First-principles data

DFT (r2SCAN) run on Ti8NbWN10 [Cmmm] finished: density = 6.826 g/cm³, mean distance to the nearest neighbour = 2.111 Å, lattice constant a = 4.276 Å, lattice constant b = 21.32 Å, lattice constant c = 4.269 Å, mean distance from Nb to its 6 nearest neighbours = 2.151 Å
r²SCAN+D3(BJ) run on Re3SnS4Te4 [R3m] finished: density of states within about 0.4 eV of the Fermi level = 0.396 states/eV per atom
DFT (r2SCAN) run on β-tellurium trioxide, P_Te, on 1 of 8 sublattice sites finished: lattice constant a = 4.875 Å, lattice constant c = 12.90 Å, mean distance from the doped site to its 6 nearest neighbours = 1.730 Å, change in volume per atom = -3.654 %
PET-OMat-S (machine-learned potential) run on Hf2GeSb [P63/mmc], Sb_Ge^{0}, 32 atoms per supercell, pure elements as reference finished: defect formation energy = 0.8 eV
DFT (PBEsol) run on Zr5Te4 [I4/m], Y_Zr (12-fold site), on 1 of 15 sublattice sites finished: substitution energy = 0.5 eV
DFT (PBEsol) run on TaNb8 [I4/mmm], (100) surface, 14.7 Å film finished: work function = 3.7 eV
DFT (PBEsol) run on La6Co2N [C2/m], (010) surface, thickness t = 7.7 Å finished: mean distance to the nearest neighbour = 2.366 Å, distance between the film's outermost nuclei = 6.254 Å, shortest distance between two atoms = 2.188 Å
DFT (PBEsol) run on rutile SnO2 [P42/mnm], (101) surface, 8.0 Å film finished: electron affinity = 6.5 eV [expt.: SnO2 (P42/mnm): electron affinity 4.45 eV]
PET-OMat-S (machine-learned potential) run on Sc6RuGa2 [P-62m] finished: volume = 21 Å³ per atom
SCAN+rVV10 run on D022 VPt3 [I4/mmm] finished: density of states within about 0.4 eV of the Fermi level = 0.848 states/eV per atom, spin polarisation near the Fermi level = 30.60 %, largest spin moment on one atom = 1.166 μB [expt.: VPt3 (phase not stated): ordered moment 1 μB (for V, 1.7 K, atomically ordered)]
DFT-LDA run on Li4Tl2ICl5 [I-42m] finished: volume = 23 Å³ per atom
DFT (PBEsol) run on diiron boride [I4/mcm] finished: density of states within about 0.4 eV of the Fermi level = 0.874 states/eV per atom, spin polarisation near the Fermi level = -4.79 %, largest spin moment on one atom = 1.694 μB [expt.: ordered moment 1.9 μB (tetragonal CuAl2-type, for Fe)]